Computed values

According to r2SCAN, Al1 La2 Pt6 Si1 (Pmmn) has an absorption cross section per unit volume of a small sphere in water from 400 to 700 nm of 18 μm²/μm³ and an absorption cross section per unit volume of a small sphere in water from 700 to 1350 nm of 5.8 μm²/μm³. At the r2SCAN level, Sc3FePd2 (P4/mmm) shows a volume per atom of 17.4 Å³ per atom. According to r2SCAN+rVV10, Y5AsTe4 (I4/mmm) has a D(E<sub>F</sub>) with spin-orbit interaction of 0.40 per eV per atom. According to r2SCAN, Mg1 Pt1 Zn4 (P6/mmm) has an intraband plasma frequency of 7.09 eV, a Fermi velocity v<sub>F</sub> (rms) of 11.2 ×10⁵ m/s, a product of electrical resistivity ρ and carrier mean free path λ of 11.3 ×10⁻¹⁶ Ω m², a smallest principal plasma frequency of 5.67 eV, a largest principal value of ω<sub>p</sub> of 7.71 eV and a ρ<sub>0λ</sub> along the best axis of 9.74 ×10⁻¹⁶ Ω m². According to r2SCAN, MgNi2RhC (P4/mmm) has a shear elastic modulus of 76.5 GPa, a Young's modulus of 203 GPa, a Poisson's ratio σ of 0.33, a density of 7.34 g/cc, an incompressibility K of 193 GPa and a universal elastic anisotropy index of 0.50. According to r2SCAN, NbB2 (I41/amd) has a DOS(E<sub>F</sub>) of 0.33 per eV per atom. At the r2SCAN level, Au4 Ga1 Sc5 (P4/mmm) shows a stiffness coefficient c<sub>11</sub> of 143 GPa, a stiffness coefficient c<sub>12</sub> of 88.4 GPa, a stiffness coefficient c<sub>13</sub> of 95.3 GPa, a stiffness coefficient c<sub>33</sub> of 136 GPa, a stiffness coefficient c<sub>44</sub> of 56.1 GPa and a stiffness coefficient c<sub>66</sub> of 56.9 GPa. According to r2SCAN, Ba3 O5 Sn1 (I4/mcm) has a density-of-states mass of conduction electrons of 0.47 m_e, a 300 K effective density of conduction-band states N<sub>C</sub> of 8.2e+18 cm^-3, an energy difference between the first and second conduction bands of 0.78 eV, a hole effective mass m<sub>p</sub>* of 1.4 m_e, a hole density-of-states effective mass of 8.2 m_e and an effective density of states in the valence band at 300 K of 5.9e+20 cm^-3. According to r2SCAN, K4PtO4 (C2/m) has a m<sub>e</sub>* at 25° from the ab-plane normal of 17 m_e. At the HSE06 level, GdP (Fm-3m) shows a computed band gap of 0.00 eV. According to r2SCAN, Cu1 Rh4 Y5 (P4/mmm) (remark: metallic, and in good metals electrons carry most of the heat) has a K/μ of 2.90, a longitudinal wave speed c<sub>L</sub> of 4.49 km s⁻¹, a sound velocity v<sub>T</sub> (shear mode) of 2.18 km s⁻¹, an average sound velocity of 2.45 km s⁻¹, a characteristic Debye temperature Θ of 268 K and a lower limit of lattice thermal conductivity of 0.67 W/mK. When VSe2 (1T trigonal, P-3m1) is measured, the bulk modulus is 46.5 GPa (300 K, high-pressure powder x-ray diffraction). According to r2SCAN+rVV10, vanadium diselenide (R3m) has a shear elastic modulus of 25.4 GPa, a Young's modulus of 63.7 GPa, a Poisson's ratio σ of 0.25, a density of 5.63 g/cc, an incompressibility K of 33.9 GPa and a universal elastic anisotropy index of 3.8. At the r2SCAN level, half-Heusler MgCuBi (remark: metallic, and in good metals electrons carry most of the heat) shows a Wiedemann–Franz estimate of κ<sub>e</sub> at T = 300 K of 41 W/mK, a K/μ of 1.89, a longitudinal wave speed c<sub>L</sub> of 3.79 km s⁻¹, a sound velocity v<sub>T</sub> (shear mode) of 2.11 km s⁻¹, an average sound velocity of 2.35 km s⁻¹, a characteristic Debye temperature Θ of 252 K and a lower limit of lattice thermal conductivity of 0.58 W/mK. According to r2SCAN+U, Au2 Cu1 F8 (P2<sub>1</sub>/c) has an energy above the convex hull of 0.0 meV/atom, a density of 6.70 g/cc and a formation enthalpy with spin-orbit coupling of -1.413 eV/atom. At the r2SCAN level, Ba2 Ga1 Sn3 (Cm) shows a n(Sn 5s) per atom summed over filled states of 1.5, a Sn 5s-band center vs. E<sub>F</sub> (occupied states) of -7.36 eV, a n(Sn 5p) per atom summed over filled states of 3.1 and a Sn 5p-band center vs. E<sub>F</sub> (occupied states) of -2.36 eV. According to r2SCAN+U+rVV10, I6 In1 K2 V1 (R3) has a volume per atom of 38.8 Å³ per atom.